Computed values

crystal	symmetry	case	functional	remark	calculated band gap Eg [eV]	experimental value
AgIn3SbAsSe2	Pmm2	superlattice, 1/1 stacking	M06-SX	-	0.35	-
YZnAsO	P4/nmm	-	DD-r²SCANH	-	2.05	band gap = 1.9 eV (optical)
HfTiIr	Imma	-	PBEsol	-	0.00	-
Sb2SSe2	-	two-dimensional crystal, bilayer, 180° twist, Se on top of S	rev-vdW-DF2	-	0.34	-
Zr4TaWAu2	Pmma	2 + 2 superlattice	r2SCAN	-	0.00	-
Cs2BaSrSb2	Pccm	superlattice, 1/1 stacking	mBEEF	-	1.70	-
NbTaCo3Ir	R3m	-	HSE06	-	0.00	-
LaCl2I	P21/m	-	r2SCAN	-	3.06	-
La2Ni2SnSiN2	P4mm	superlattice, 1/1 stacking	HSE06	-	0.00	-
CoNiFeCu	Pmn21	superlattice, 2/2 stacking	PBEsol	-	0.00	-
powellite (CaMoO4)	-	-	DD-r²SCANH	-	5.89	band gap = 4.5 eV (tetragonal scheelite, single crystal, optical absorption)
HfMoTa2O8	P2/m	superlattice, 2/2 stacking	LDA	-	0.00	-
MgLa2CoCd	P4/mmm	-	MVS	-	0.00	-
Ni2CuSn	Amm2	-	r2SCAN	-	0.00	-
β-cristobalite-type GeO2	I-42d	-	GW (G0W0@r²SCAN)	-	7.06	GeO2 (rutile, P42/mnm): band gap = 4.68 eV
wurtzite GaAs	P63mc	-	WC	-	0.34	GaAs (phase not stated): band gap = 1.4 eV (n+ layer, rounded value)
CaPb2Te3	Immm	-	HSE06	-	1.63	-
CeZrS4	P4/nmm	superlattice, 2/2 stacking	r2SCAN	doubtful: the gap is so narrow that the bands may be crossed or inverted	0.11	-
Cd2MgSe2Te	Imm2	-	HSE06	-	1.79	-
Cr4AlGa	P4/nmm	superlattice, 2/2 stacking	rSCAN	-	0.00	-
SnMgSeTe	P63mc	-	r²SCAN0	-	2.00	-
SrCaTi2O6	P4/mmm	2 + 2 superlattice	SOGGA	-	1.82	-
Pb2H2O2ClBr	P3m1	-	r2SCAN	-	3.41	-
AgAu	P4/nmm	superlattice, 2/2 stacking	PBEsol	-	0.00	-